First-principles data

We ran PET-OMAD-S (machine-learned potential) on Ti<sub>4</sub>HfCN<sub>4</sub> (space group R3m) (-0.75% biaxial strain in the (0001) plane) and found that its strain energy is 1.533 meV/atom and its avg. in-plane stress (+ = tension) is -3.386 GPa.

We ran MACE-MPA-0 (machine-learned potential) on Cr<sub>2</sub>SeTe (space group Amm2) (-2.25% biaxial strain in the (100) plane) and found that its strain energy is 6.543 meV/atom and its avg. in-plane stress (+ = tension) is -2.139 GPa.

When Rb<sub>2</sub>VCS (space group P-6m2) is calculated with DFT (r2SCAN), the total magnetic moment per atom is 0.3 μB/atom.

When MoCoSi<sub>4</sub> (space group R-3m) is calculated with PET-OMat-S (machine-learned potential) (remark: without LO-TO splitting), the highest phonon wavenumber at q = 0 (without LO–TO splitting) is 405 1/cm.

When Hg4CdSeTe4 (space group I-4) is calculated with HSE03, the calculated band gap is 0.0 eV.

When W2ReS6O3 (space group Cmmm) is calculated with DFT-PBE, the formation energy per atom is -0.7 eV atom⁻¹.

We ran HSE06@PBE on BaAg<sub>2</sub>O<sub>2</sub> (space group I4<sub>1</sub>/amd) and found that its calculated band gap is 3.1 eV.

When double perovskite LiSr2ReO6 (space group Fm-3m) (+1% uniaxial strain along [111]) is calculated with DFT (r2SCAN), the volume per atom is 12 A^3/atom.

We ran DFT-PBE on PZT 50/50 (space group P4mm) (+2.4% biaxial strain in the (001) plane) and found that its directionally averaged hole effective mass (harmonic mean) is 0.572 m_e.

When TaPI (space group P-6m2) (P-6m2 order with 35% unlike pairs) is calculated with PBE+D3(BJ), the mean density of states in a window of roughly ±0.4 eV centred on E<sub>F</sub> is 0.582 states/eV per atom and the relative energy taking the P-6m2 atomic ordering with 30% unlike-species pairs as zero is -73.66 meV/atom.

When ZrTi<sub>3</sub>Si<sub>4</sub> (space group Pmm2) is calculated with MACE-MPA-0 (machine-learned potential), the volume per atom is 16 A^3/atom.

We ran DFT-PBEsol on HZO (space group R-3m) (at 6 GPa) and found that its ΔV/V is -2.171 %.

When SnGe3Te4 (space group Cm) (-1.2% biaxial strain in the (001) plane) is calculated with MACE-MPA-0 (machine-learned potential), the volume per atom is 29 A^3/atom.

When TlAlPAs (space group Pmm2) is calculated with PBEsol+D3 (remark: doubtful: the gap is so narrow that the bands may be inverted), the electron effective mass is 0.04 m_e.

We ran vdW-DF2 on Hg<sub>3</sub>In<sub>2</sub>S<sub>6</sub> (space group P3m1) (+1% uniaxial strain along [11-20]) and found that its volume per atom is 29 A^3/atom.

Experimentally, RbCl (Fm-3m) has a band gap of 8.5 eV (NaCl structure). When B1 rubidium chloride is calculated with PBE0, the calculated minimum direct band gap is 6.997 eV.

We ran DFT-PBEsol on Cu<sub>4</sub>GeSiO<sub>8</sub> (space group P3m1) and found that its total magnetic moment per atom is 0.3 μB/atom.

We ran DFT (r2SCAN) on gamma′-tetranickel nitride and found that its mean density of states in a window of roughly ±0.2 eV centred on E<sub>F</sub> is 1.382 states/eV per atom, its spin polarization near E<sub>F</sub> is -69.50 % and its largest on-site spin moment is 0.812 μ_B.

When half-Heusler ScNiSb (space group F-43m) is calculated with DFT (r2SCAN), the electron effective mass is 0.80 m_e.

When double perovskite Ba<sub>2</sub>ScNbO<sub>6</sub> (space group Fm-3m) (-1.6% biaxial strain in the (001) plane) is calculated with DFT-PBEsol, the theoretical density is 6.285 g/cm³, the mean nearest-neighbour distance is 2.161 Å, the shortest Sc–neighbor distance in the first coordination shell is 2.061 Å, the longest Sc–neighbour distance in the first coordination sphere is 2.132 Å and the ε<sub>⊥</sub> (normal to the (001) plane) is 1.003 %.

When HfTi2Nb2N5 (space group R3m) (-1% uniaxial strain along [0001]) is calculated with DFT-PBE, the calculated band gap is 0.0 eV.

As measured, BiS2 (C2/m) has an optical gap of 1.1 eV (at an unstated temperature, by UV-Vis-NIR spectroscopy). We ran PBE+D3(BJ) on bismuth disulfide (space group Pa-3) and found that its calculated band gap is 0.0 eV.

When a sheet of In8Te2Se5S (+1.5% uniaxial strain in its plane, at right angles to a shortest lattice vector) is calculated with MACE-MPA-0 (machine-learned potential), the strain energy is 1.146 meV/atom and the uniaxial stress (tension positive) is 0.657 N/m.

We ran PET-OMat-S (machine-learned potential) on IrCuAl<sub>2</sub> (space group P4/mmm) and found that its frequency of the lowest Γ-point optical mode (negative values denote imaginary frequencies) is 112.0 1/cm.